DFT results

formula, space group, theory, result, measured
MnCo5Ga2, "P4/mmm, no. 123", r2SCAN, net magnetic moment μ 1.28 μB/atom, -
orthorhombic Sr2Ge, "Pnma, no. 62", HSE06, cell volume per atom 33.9 Å³ per atom, volume 33.67 Å³/atom (diffraction)
ordered Mg0.5Zn0.5S(112) surface, "P-4m2, no. 115", r²SCAN+rVV10, specific surface energy 0.72 J/m2, -
CoSb2O3Br2, P-1, r²SCAN+U+rVV10, crystal density 5.23 g/cm³; energy relative to competing phases -29 meV/atom, -